First-principles data

CuAu-ordered Ga₂AsP, (001) biaxial strain, ε = +3%; GW (G₀W₀@PBE); calculated electronic band gap: 0.8 eV [observed: unstrained Ga2AsP (alloy, F-43m): band gap 2.0 eV (300 K)]
bismuth sodium titanate (space group #146); DFT (PBEsol); calculated lowest direct bandgap: 2.741 eV [observed: Bi0.5Na0.5TiO3 (rhombohedral perovskite, R3c): band gap 3.07 eV (powder, UV-vis absorption)]
AlGaBi₂ (space group #123); DFT (PBEsol); calculated electronic band gap: 0.0 eV
SrZrTe₃ (space group #194); DFT (PBE) (remark: doubtful); electronic density of states near the Fermi level (within about 0.2 eV): 0.426 states/eV per atom
Ba₂BiTaO₆ (space group #14); DFT (PBEsol); cell volume per atom: 15 Å³/atom
Ga₂AlAsSb₂ (space group #44), +3% shear, axes [001] and [100]; optB88-vdW; strain-induced change in total energy: 2.996 meV per atom; shearing stress: 1.135 GPa
RuFe (space group #65); DFT (PBE); cell volume per atom: 13 Å³/atom
B1 zinc(II) oxide; GW (G₀W₀@PBE); calculated electronic band gap: 2.2 eV [observed: ZnO (phase not stated): band gap 3.37 eV (bulk literature value)]
cubic rubidium niobate, cell parameters taken from KNbO₃; DFT-LDA; calculated electronic band gap: 1.5 eV
PbAl2SnO6 (space group R32); DFT (PBE) (remark: doubtful); electronic density of states near the Fermi level (within about 0.2 eV): 0.080 states/eV per atom
Zn₂SnSiO₆ (space group #146), (0001) biaxial strain, ε = +2.4%; GW (G₀W₀@PBE); calculated lowest direct bandgap: 3.934 eV
Ba₂BiNbO₆ (space group #123), at 12 GPa; DFT-LDA (remark: doubtful); electronic density of states near the Fermi level (within about 0.2 eV): 0.171 states/eV per atom
WC-type molybdenum monocarbide; DFT (PBE); cell volume per atom: 10 Å³/atom
Ta3Mo (space group P4/mmm), -0.75% biaxial strain in the (001) plane; PET-OMAD-S (machine-learned potential); lowest optical phonon frequency at Γ (imaginary shown as negative): 110.0 cm-1
CoCu (space group #187), (10-10) biaxial strain, ε = -1.6%; MEAM (force field); strain-induced change in total energy: 5.595 meV per atom; average in-plane stress (tensile positive): -4.936 GPa
Pb₃HfTi₂O₉ (space group #123); MACE-MPA-0+D3(BJ) (machine-learned potential); cell volume per atom: 13 Å³/atom